At the r2SCAN level, GaCo<sub>3</sub>Hf<sub>2</sub> [P6<sub>3</sub>/mmc, No. 194] shows a largest atomic moment of 1.43 μB, a magnetisation of 0.00 T, a size of the spin polarisation at Fermi level of 0.00 % and a lead of parallel spins over the best other order of -27 meV per magnetic atom.
According to r2SCAN+rVV10, WMg<sub>3</sub>N<sub>4</sub> [I-42m, No. 121] has a magnetic moment of 0.0 μB per atom.
At the revTPSS level, Mg<sub>3</sub>B<sub>4</sub> [R-3m, No. 166] shows a density of 2.45 g/cm³ and a states at Fermi level of 0.25 per eV per atom.
According to r2SCAN, the (001) surface of KCu4Se3 [P4/mmm] has a surface energy of 0.3 J/m².
According to r2SCAN+U, Ta<sub>4</sub>Cu<sub>3</sub>O<sub>12</sub> [Im-3, No. 204] (remark: the magnetic order is undecided) has a largest atomic moment of 0.27 μB, a magnetisation of 0.05 T, a size of the spin polarisation at Fermi level of 100 % and a lead of parallel spins over the best other order of 1 meV per magnetic atom.
According to r2SCAN, Cu<sub>3</sub>Pt [Pm-3m, No. 221] has a density of 12.81 g/cm³, an energy above competing phases of -21 meV/atom, a cohesive energy of 4.50 eV/atom and a states at Fermi level of 0.39 per eV per atom.
According to r2SCAN+U+rVV10, Cr<sub>18</sub>Si<sub>5</sub>O<sub>33</sub>(CH<sub>3</sub>)<sub>5</sub>(BO<sub>3</sub>) [P3, No. 143] has a formation energy of -1.9 eV per atom.
At the r2SCAN level, VTi<sub>2</sub>N<sub>3</sub> [P6<sub>3</sub>/mmc, No. 194] shows a formation energy of -1.7 eV per atom.
At the r2SCAN level, MoSeS [P3m1, No. 156] shows an electronic permittivity by r2SCAN of 12.50.
At the r2SCAN level, the (331) surface of MgNi2Ga [Fm-3m] (no spin) shows a work function of 4.1 eV.
At the r2SCAN+U level, MnAl4Cr3O12 [P-1] shows a magnetic moment of 0.0 μB per atom.
According to r2SCAN, Ru<sub>5</sub>Ta<sub>4</sub>Sr [P4/mmm, No. 123] has a volume of 17 Å³ per atom.
At the r2SCAN+rVV10 level, MgGe2Si6Se2 [P-3m1] shows a magnetic moment of 0.0 μB per atom.
According to r2SCAN, HfMgN<sub>2</sub> [R-3m, No. 166] has a volume of 11 Å³ per atom.
At the r2SCAN with spin-orbit coupling level, HfCl<sub>2</sub> [P6<sub>3</sub>/mmc, No. 194] shows a band gap with spin-orbit coupling in r2SCAN of 0.93 eV.
According to r2SCAN, Ba<sub>2</sub>NaKB<sub>12</sub>Se<sub>2</sub> [I-4m2, No. 119] has a formation energy of -0.6 eV per atom.
At the r2SCAN level, Sn<sub>8</sub>Ni<sub>23</sub>Cr [Amm2, No. 38] shows a largest atomic moment of 2.98 μB, a magnetisation of 0.00 T, a size of the spin polarisation at Fermi level of 0.00 % and a lead of parallel spins over the best other order of -9 meV per magnetic atom.
According to HISS, InAgS<sub>2</sub> [Pna2<sub>1</sub>, No. 33] has a calculated band gap by HISS of 2.09 eV and a calculated excess of the least direct gap over the band gap by HISS of 0.00 eV. Experiment gives it a band gap of 1.98 eV (300 K, polarized electroreflectance).
According to r2SCAN, OsV<sub>2</sub>B<sub>2</sub> [Pmmn, No. 59] has a density of 10.42 g/cm³, an energy above competing phases of 65 meV/atom, a cohesive energy of 6.60 eV/atom and a states at Fermi level of 0.35 per eV per atom.
According to r2SCAN, TaCo<sub>2</sub>K<sub>3</sub>N<sub>4</sub> [P-1, No. 2] has a magnetic moment of 0.0 μB per atom.
At the r2SCAN+rVV10 level, BiLi<sub>7</sub>Te<sub>2</sub> [Immm, No. 71] shows a calculated band gap of 1.5 eV.
At the HSE06 level, Cd<sub>2</sub>Cs<sub>2</sub>AsI<sub>3</sub> [P-4m2, No. 115] shows a calculated band gap of 2.1 eV.
At the r2SCAN level, Hf3NbCo8 [R3m] shows a shear modulus of 87 GPa and a Young's modulus of 227 GPa.
According to r2SCAN, Ga<sub>3</sub>In<sub>5</sub>CdMg<sub>3</sub>S<sub>16</sub> [P1, No. 1] has a calculated band gap of 1.1 eV.
According to HSE06, as a correction to r2SCAN+rVV10, the (110) surface of BaIn2SiSe2S4 [Fdd2] (remark: a learned potential puts a cut that couldn't be used 0.06 J/m² lower) has an ionisation energy by HSE06 of 6.87 eV and an electron affinity by HSE06 of 3.40 eV.
At the r2SCAN+rVV10 level, AgCsTe [P-1, No. 2] (no spin) shows a formation energy of -0.7 eV per atom.
At the r2SCAN level, Fe<sub>3</sub>Mn<sub>8</sub>H<sub>22</sub> [P-43m, No. 215] shows a formation energy of 0.0 eV per atom.
At the r2SCAN, from the Fermi surface level, ordered ZrGe<sub>0.125</sub>Si<sub>0.875</sub> [Cm, No. 8] shows a mean plasma frequency of 2.73 eV.
According to r2SCAN, AlPdF<sub>6</sub> [P-1, No. 2] (remark: the magnetic order is undecided) has a magnetic moment of 0.0 μB per atom.
At the r2SCAN level, Sc<sub>3</sub>Zn<sub>3</sub>N<sub>5</sub> [P6<sub>3</sub>/mmc, No. 194] shows a magnetic moment of 0.0 μB per atom.
At the r2SCAN level, the (101) surface of Cd3SiO5 [P4/nmm] shows an ionization energy of 6.0 eV.
According to a search for surface states (r2SCAN), Ga<sub>3</sub>CuP<sub>2</sub>Se<sub>2</sub> [P-4m2, No. 115] has a calculated semilocal surface band gap of 0.81 eV.